First-principles data

[HSE06] Si₃Sn (No. 44): calculated smallest direct gap = 0.780 eV
[LDA] Sc3Ag2Zn3 (P-62m) (remark: doubtful: it includes the strain energy of another functional's geometry): formation energy = -0.22 eV per atom
[HSE06] AsGa₂InN₂ (No. 156): calculated band gap = 0.00 eV
[r2SCAN] Al₄As₆In₃Sb (No. 8): density = 4.687 g/cm³, mean distance to the nearest neighbour = 2.514 Å, lattice constant a = 18.28 Å, lattice constant b = 4.183 Å, lattice constant c = 10.22 Å, β of the conventional cell = 111.8 °
[HSE06] YZn₂Zr (No. 225): elastic constant C44 = 63.63 GPa, Poisson's ratio (Hill average) = 0.270, longitudinal speed of sound in a polycrystal = 4.765 km/s, transverse speed of sound in a polycrystal = 2.674 km/s, elastic Debye temperature = 323.3 K
[PBEsol] Ga4AlN5 (I-4m2), at 8 GPa (remark: without LO-TO splitting): highest zone-center phonon = 794 cm⁻¹
[HSE12s] white tin (Sn), -2.4% strain applied along the [100] axis: lowest optical phonon at the zone centre (negative if imaginary) = 49.87 cm⁻¹
[r²SCAN+D3(BJ)] BiS₄Sb₃Te₂ (No. 8): lowest optical phonon at the zone centre (negative if imaginary) = 22.24 cm⁻¹
[SCAN] Bi₄KMg₄Rb₃ (No. 107): calculated band gap = 0.52 eV
[PBEsol] AsLiRuZr (No. 216): volume = 14.6 Å³ per atom
[r2SCAN] As₂BIn₃N₂ (No. 8), lattice parameters set to Ga₃BN₂As₂ values: density of states within about 0.2 eV of the Fermi level = 0.080 states/eV per atom
[PBE0] Ge₃Se₂Sn₃Te₄ (No. 8), at 1.5 GPa: calculated band gap = 0.92 eV
[LDA] AlB2-type VB2 (P6/mmm), +1.5% shear strain between [0001] and [1-100]: density of states within about 0.2 eV of the Fermi level = 0.390 states/eV per atom, mean Fermi velocity = 5.036 10⁵ m/s, energy relative to the unstrained cell = 1.329 meV/atom, shear stress = 3.779 GPa
[r2SCAN] Mo₃Ru₂V₆Zn (No. 71): density = 8.618 g/cm³, mean distance to the nearest neighbour = 2.593 Å, lattice constant a = 4.263 Å, lattice constant b = 6.070 Å, lattice constant c = 12.82 Å, mean distance from the Ru site to its 8 nearest neighbours = 2.606 Å
[r2SCAN] Cs2PbBrI3 (Immm), -0.8% biaxial strain in the (001) plane: lowest optical phonon at the zone centre (negative if imaginary) = 17.37 cm⁻¹, mean electronic relative permittivity = 3.798, long-wavelength refractive index (mean over directions) = 1.949
[TM] AgBaInZn (No. 160) (remark: doubtful: it includes the strain energy of another functional's geometry): formation energy = -0.18 eV per atom
[PBEsol] Al₂PtZr₆ (No. 189): volume = 20.4 Å³ per atom
[r2SCAN] Ti3Pd5 (P4/mmm), +0.8% biaxial strain in the (110) plane (remark: without LO-TO splitting): highest zone-center phonon = 257 cm⁻¹
[HSE06] CGePb₂ (No. 115) (remark: doubtful: it includes the strain energy of another functional's geometry): formation energy = 1.04 eV per atom
[HSE06] Ba₂O₆SnZr (No. 225): calculated smallest direct gap = 5.880 eV; vs experimental value: BaZr0.5Sn0.5O3 (alloy, Pm-3m): band gap = 4.2 eV (UV-vis diffuse reflectance at room temperature)
[r2SCAN] Al₂Ga₃N₅ (No. 160) (remark: without LO-TO splitting): highest zone-center phonon = 831 cm⁻¹
[PBEsol] PtRu₃ (No. 221): volume = 13.7 Å³ per atom
[r2SCAN] HgNa₂SSe₃Sn (No. 8) (remark: without LO-TO splitting): highest zone-center phonon = 326 cm⁻¹
[r2SCAN] pirquitasite (Ag₂S₄SnZn) (No. 82): volume = 23.0 Å³ per atom
[LDA] CuS₄Sb (No. 15): formation energy = 0.03 eV per atom
[LDA] Ga2Al3P3N2 (R3m): calculated band gap = 0.00 eV
[HSE06] CdHg₃Te₄ (No. 38): volume = 37.2 Å³ per atom
[r²SCAN+D3(BJ)] InRhTi₄ (No. 123): formation energy = -0.44 eV per atom
[PBEsol] Cs₂Mg₂S₄Sr (No. 12): electron effective mass = 0.29 electron masses
[SCAN+rVV10] BaGaInPd (No. 160): density of states within about 0.2 eV of the Fermi level = 0.701 states/eV per atom, mean Fermi velocity = 4.191 10⁵ m/s
[r2SCAN] Ca₃GeO₅ (No. 215): static dielectric constant = 11.5
[Stillinger-Weber (force field)] Hg₂S₂SeTeZn₂ (No. 6): volume = 25.1 Å³ per atom